Simulation summary

| formula | symmetry | experimental value | method | remark | V/N [Å³ per atom] |
|---|---|---|---|---|---|
| Bi2O2ClBr | P4mm | - | rev-vdW-DF2 | - | 20.0 |
| Zn$_{6}$GeO$_{8}$ | Fm$\bar{3}$m | - | SCAN+rVV10 | - | 10.1 |
| Ti$_{3}$Rh$_{6}$FeCo$_{2}$ | C2/m | - | PET-OMat-S (machine-learned potential) | not the ground state | 13.5 |
| Fe$_{3}$Co$_{2}$Pt$_{4}$Ni | Pmm2 | - | DFT (r2SCAN) | - | 13.2 |
| Ti3RuPd4 | P4/mmm | - | r2SCAN+D3(BJ) | - | 14.8 |
| Sc$_{5}$Al$_{3}$Ir$_{4}$Co$_{2}$Ni$_{2}$ | Pm | - | DFT (r2SCAN) | - | 14.9 |
| Cs3Ag2Cl3I2 | I4/mmm | - | PET-OMat-S (machine-learned potential) | - | 42.7 |
| hexagonal lithium peroxide | - | volume 8.47 Å³/atom (diffraction) | DFT (PBEsol) | - | 8.0 |
| Li$_{2}$H$_{6}$SO$_{3}$ | Amm2 | - | r2SCAN+D3(BJ) | - | 8.7 |
| Ba$_{2}$SrAg$_{12}$ | Fmmm | - | DFT (PBEsol) | - | 23.3 |
| RuOs$_{3}$P$_{2}$O$_{10}$ | C2/m | - | MACE-MPA-0 (machine-learned potential) | - | 11.6 |
| CsF$_{2}$ | I4/mmm | - | r2SCAN+SOC | - | 21.1 |
| Ta4CS5 | C2/m | - | DFT (PBEsol) | - | 16.6 |
| Au$_{6}$Cu | I4/mmm | - | DFT (r2SCAN) | doubtful: the cells may differ in a second way, such as a distortion that only some of them made, so their differences needn't come from the stated change | 16.7 |
| ordered TiBr$_{0.5}$Cl$_{1.5}$I | Pm | - | rev-vdW-DF2 | - | 28.8 |
| MnFe2F8 | I-42m | - | hybrid DFT (HSE06) | not the ground state | 11.7 |
| Pt$_{7}$ZnCu | P312 | - | HSEsol | - | 14.3 |
| Ge2Sn2SeTe3 | P4mm | - | PET-OMat-S (machine-learned potential) | - | 29.3 |
| Cu4Al3 | R3 | - | PET-MAD-S 1.6 (machine-learned potential) | - | 12.9 |
| BaPb$_{4}$TeS$_{4}$ | Imm2 | - | DFT (PBEsol) | - | 28.4 |
| HfZr$_{2}$ | Cmcm | - | PET-OMAD-S (machine-learned potential) | - | 22.2 |
| Ti$_{3}$Cu$_{2}$ | I4/mmm | - | PET-OMat-S (machine-learned potential) | - | 14.9 |
| WAlO$_{4}$ | Pmmm | WAlO4 (C2/m): volume 9.78 Å³/atom (diffraction) | DFT (PBEsol) | - | 10.2 |
| AuF2 | Cmce | - | HSE06+D3(BJ) | - | 16.2 |
| LaGa | Cmcm | - | PET-OMAD-S (machine-learned potential) | - | 24.2 |
| Ta$_{4}$Ag$_{7}$PdCu$_{4}$ | I4mm | - | DFT (PBEsol) | - | 15.3 |
| IrNi6Cu5 | Immm | - | DFT (PBEsol) | - | 11.1 |
| MgBePb2P4 | I-4 | - | DFT (r2SCAN) | - | 23.5 |
| Fe$_{2}$Co$_{3}$Pt$_{5}$ | P4/mmm | - | DFT (r2SCAN) | - | 13.6 |
| Zn$_{4}$CuNiSe$_{8}$ | F$\bar{4}$3m | - | PET-OMat-S (machine-learned potential) | - | 20.8 |
| ZrNbO$_{4}$F | C2/m | - | MACE-MPA-0 (machine-learned potential) | - | 19.3 |
| La$_{3}$AlS$_{6}$ | R3 | - | DFT (r2SCAN) | - | 25.5 |